Simulation summary

We ran DFT (PBE) on Ni2YLaSe6 in P4/mmm and found that its density of electronic states g(E) within roughly 0.2 eV on either side of the Fermi level is 0.589 states/eV per atom.
When TaCrS4 in P-6m2 (under 2 GPa pressure) is calculated with rev-vdW-DF2, the density of electronic states g(E) within roughly 0.2 eV on either side of the Fermi level is 0.437 states/eV per atom.
When Fe2Co2PtNi in P4mm (+2.4% biaxial strain in the (001) plane, other dimensions held) is calculated with DFT (PBE), the density of electronic states g(E) within roughly 0.2 eV on either side of the Fermi level is 0.714 states/eV per atom, the spin polarisation in the vicinity of the Fermi level is -59.48 %, the maximum local spin moment is 2.862 μ_B, the strain energy is 16.74 meV/atom and the avg. in-plane stress (+ = tension) is 8.985 GPa.
We ran DFT (PBE) on rock-salt VC in Fm-3m and found that its density of electronic states g(E) within roughly 0.2 eV on either side of the Fermi level is 0.578 states/eV per atom, its avg. Fermi velocity v_F is 4.578 10⁵ m/s, its shear modulus (VRH average) is 207.8 GPa, its aggregate Young's modulus Y (VRH) is 507.6 GPa, its elastic stiffness constant C11 is 639.3 GPa and its elastic stiffness constant C12 is 136.1 GPa. As measured, VC (Fm-3m) has a shear modulus of 157 GPa (298 K) and a Young's modulus of 430 GPa (polycrystal, ultrasonic).
We ran DFT (PBE) on Mo2W2NbTa in Amm2 (+1.6% (100) biaxial strain, out-of-plane dimension fixed) and found that its density of electronic states g(E) within roughly 0.2 eV on either side of the Fermi level is 0.492 states/eV per atom.
When TiNbSiGe in Pmmm (constrained to the ZrTiSiGe lattice) is calculated with DFT (PBE), the density of electronic states g(E) within roughly 0.2 eV on either side of the Fermi level is 0.681 states/eV per atom and the avg. Fermi velocity v_F is 4.244 10⁵ m/s.
We ran r2SCAN meta-GGA on Si4Ge3C in P-43m ((111) biaxial strain, ε = +3%) and found that its density of electronic states g(E) within roughly 0.2 eV on either side of the Fermi level is 0.047 states/eV per atom.
When Ti2LaCaO6 in Fm-3m (constrained to the CaLaRu2O6 lattice) is calculated with DFT (PBE), the density of electronic states g(E) within roughly 0.2 eV on either side of the Fermi level is 0.277 states/eV per atom.
When CrNbTa2N4 in P3m1 ((11-20) biaxial strain, ε = -2.25%) is calculated with DFT (PBE), the density of electronic states g(E) within roughly 0.2 eV on either side of the Fermi level is 0.389 states/eV per atom, the spin polarisation in the vicinity of the Fermi level is -15.96 %, the maximum local spin moment is 1.423 μ_B, the strain energy is 13.54 meV/atom and the avg. in-plane stress (+ = tension) is -7.056 GPa.
When RuNiSi4 in P4/mmm (+3% biaxial strain in the (110) plane) is calculated with WC, the density of electronic states g(E) within roughly 0.2 eV on either side of the Fermi level is 0.355 states/eV per atom.
We ran rSCAN on VLuGe4 in F222 and found that its density of electronic states g(E) within roughly 0.2 eV on either side of the Fermi level is 0.407 states/eV per atom.
We ran DFT-LDA on VTi4N5 in R-3m ((11-20) biaxial strain, ε = +0.75%) and found that its density of electronic states g(E) within roughly 0.2 eV on either side of the Fermi level is 0.468 states/eV per atom.
When HfZrSi2 in P2_1/m (constrained to the ZrTiSi2 lattice) is calculated with DFT (PBEsol), the density of electronic states g(E) within roughly 0.2 eV on either side of the Fermi level is 0.238 states/eV per atom.
When VTaTi2ZrN5 in Imm2 (uniaxially strained by -3% along [001]) is calculated with r2SCAN meta-GGA, the density of electronic states g(E) within roughly 0.2 eV on either side of the Fermi level is 0.423 states/eV per atom, the spin polarisation in the vicinity of the Fermi level is 11.00 % and the maximum local spin moment is 1.823 μ_B.
When TaTe2 in R-3m is calculated with vdW-DF2, the density of electronic states g(E) within roughly 0.2 eV on either side of the Fermi level is 0.771 states/eV per atom and the avg. Fermi velocity v_F is 3.679 10⁵ m/s.
When CuIn3 in C2/m is calculated with optB88-vdW, the density of electronic states g(E) within roughly 0.2 eV on either side of the Fermi level is 0.378 states/eV per atom and the avg. Fermi velocity v_F is 10.40 10⁵ m/s.